Simulation summary

BaIrIn2 (Cmcm); DFT-r2SCAN; average volume per atom: 26.3 Å3/atom [expt.: volume 25.71 Å³/atom (diffraction)]
monoclinic Ca2MnSbO6 (No. 12); DFT-PBEsol (remark: not the ground state; doubtful: the gap is so narrow that the bands may be inverted); CBM effective mass: 0.78 m₀
orthorhombic Ru-Ni-Sn compound Ru2NiSn3 (No. 65); DFT-PBEsol; compression modulus: 151 GPa
B2NSb, atomically thin sheet; DFT (LDA); ionisation energy: 4.71 eV
triclinic ordered Hf3Te0.75S0.25 (No. 1), (001) in-plane biaxial strain of +2.4%; DFT-r2SCAN; unit-cell parameter a: 5.603 Å; cell length b: 8.501 Å; unit-cell parameter c: 8.228 Å; calculated density: 12.12 g cm⁻³; average nearest-neighbor distance: 2.809 Å; shortest Hf–neighbor distance in the first coordination shell: 2.654 Å
ZrAg3S4 (P-43m); DFT-PBEsol (remark: without LO-TO splitting); highest Γ-point phonon frequency: 377 cm⁻¹
CaTlO6I (P312); DFT-HSE06; elastic stiffness coefficient c33: 98.68 GPa; elastic stiffness coefficient c44: 33.90 GPa; Hill-averaged Poisson ratio: 0.308; polycrystalline longitudinal elastic wave velocity vl: 4.880 km/s; vt (polycrystal): 2.569 km/s; Debye temperature from elastic wave velocities: 353.9 K
rhombohedral Lu6TaO12 (lutetium tantalum oxide) (No. 148), (0001) in-plane biaxial strain of -3%; DFT-PBEsol; average volume per atom: 12.2 Å3/atom
tetragonal Zr-Ta-Fe compound ZrTa2Fe3 (No. 123), +2.4% equibiaxial strain in (001), other strain components zero; SCAN; D(E) averaged from about 0.2 eV below to about 0.2 eV above EF: 0.595 states/eV per atom; spin polarization ratio near the Fermi energy: 48.86 %; largest single-site spin moment (m_max): 1.412 μ_B
CuAlSTe (P1); MACE-MPA-0 (machine-learned potential); E_f: -0.49 eV/atom
SrWO4 (P2/c); DFT-HSE06; calculated lowest direct band-gap energy E_dir: 4.906 eV
tetragonal KV2S2O (No. 123); DFT-HSE06; net magnetic moment μ: 0.00 μ_B/atom